Simulation summary

Within DFT-HSE06, Cd2SnSe2S2 (Fmm2) is found to have a calculated lowest direct band-gap energy E_dir of 2.270 eV.
tetragonal AgGaSn2 (P4/mmm, no. 123) was studied in DFT-PBEsol, where its frequency of the lowest Γ-point optical mode (negative values denote imaginary frequencies) equals 46.65 cm-1.
trigonal ZrPt2S3Se3 (P3m1, no. 156) was studied in rVV10, where its isotropic shear modulus μ (Hill approximation) equals 30.69 GPa, its E_VRH equals 75.56 GPa, its elastic tensor component C11 equals 149.9 GPa, its elastic tensor component C12 equals 40.67 GPa, its elastic tensor component C13 equals 23.11 GPa and its elastic tensor component C33 equals 39.69 GPa.
trigonal HfNb2RuN4 (P3m1, no. 156) was studied in MS0, where its density of states within about 0.2 eV of the Fermi energy equals 0.278 states/eV per atom.
Within vdW-DF, LaRuIrB2 (I-4m2) is found to have a density of states within about 0.2 eV of the Fermi energy of 0.282 states/eV per atom.
Within DFT-r2SCAN, orthorhombic Rb4HI3 (Cmmm, no. 65) (remark: doubtful) is found to have a hole effective mass mh* harmonically averaged over directions of 7.004 m₀.
orthorhombic NbMo (Imma, no. 74) was studied in DFT-r2SCAN, where its average volume per atom equals 16.7 Å³ per atom.
Experiment gives YVO4 (I41/amd) a C44 of 48.2 GPa (zircon, 300 K, ultrasonic). Experiment gives YVO4 (I41/amd) a Poisson's ratio of 0.33 (single crystal, Nd-doped). zircon-type yttrium orthovanadate was studied in DFT-r2SCAN, where its elastic tensor component C44 equals 49.98 GPa, its highest phonon frequency at q = 0 for the cell used in the calculation equals 914.9 cm-1, its νH equals 0.332, its longitudinal sound speed in the polycrystalline material equals 7.075 km/s, its transverse acoustic velocity vT in polycrystalline form equals 3.552 km/s and its Debye temperature ΘD from the average sound velocity equals 500.0 K.
monoclinic Sr3La3AlGa2Si3 (C2, no. 5) was studied in DFT-HSE06, where its density of states within about 0.4 eV of the Fermi energy equals 0.408 states/eV per atom.
tetragonal InGaSbP (P4/nmm, no. 129) was studied in DFT-r2SCAN (remark: without LO-TO splitting), where its highest-frequency Γ mode without LO–TO splitting equals 264 cm-1.
Experimentally, Zr3Sn (Pm-3n) has a volume of 22.31 Å³/atom (diffraction). Within HSE12, A15 Zr3Sn is found to have an average volume per atom of 22.3 Å³ per atom.
Within DFT-HSE06, hexagonal NiGaO3 (P6_3/mmc, no. 194) is found to have a density of states within about 0.2 eV of the Fermi energy of 0.146 states/eV per atom, a DOS spin polarization near EF of 100 % and a largest atomic spin magnetic moment of 1.302 Bohr magnetons.
cubic Ba2MgCrO6 (Fm-3m, no. 225) was studied in DFT (LDA) (remark: doubtful), where its hole effective mass mh* harmonically averaged over directions equals 1.720 m₀.
Within SCAN+rVV10, monoclinic Te4Sb3AsBr4 (Cm, no. 8) is found to have a formation enthalpy of -0.40 eV/atom.
Within BEEF-vdW, NbCuZn2 (Cmmm) is found to have a density of states within about 0.4 eV of the Fermi energy of 0.423 states/eV per atom.
trigonal In6PAs4Sb (P3m1, no. 156) was studied in rSCAN, where its formation enthalpy equals -0.33 eV/atom.
Within SG4, tetragonal LaSc2Ga2 (I4/mmm, no. 139) is found to have a frequency of the lowest Γ-point optical mode (negative values denote imaginary frequencies) of 108.5 cm-1.
In the lab, BP (F-43m) shows a smallest direct gap of 4.25 eV (film, photo- and electroreflectance). Within r2SCAN0, wurtzite BP (P63mc) is found to have a calculated lowest direct band-gap energy E_dir of 4.437 eV.
Within BLYP+D3, InGa5P6 (P3m1) (remark: doubtful: it includes the strain energy of another functional's geometry) is found to have a formation enthalpy of -0.43 eV/atom.
Within PET-OMat-S+D3(BJ) (machine-learned potential), cubic LiYPtSn (F-43m, no. 216) is found to have a bulk modulus of 105 GPa.
monoclinic Sr2AuBiO6 (C2/m, no. 12) was studied in TASK, where its calculated band gap Eg equals 2.02 eV.
Within DFT-PBEsol, ZnHgSe2 (Cm) (+2% uniaxial strain along [001]) is found to have an average volume per atom of 25.6 Å³ per atom.
Within DFT-HSE06, InAsO4 (Cmmm) is found to have a calculated band gap Eg of 1.89 eV.
Within TM, tetragonal Sc2PtAg (P4/mmm, no. 123) is found to have an average volume per atom of 18.5 Å³ per atom.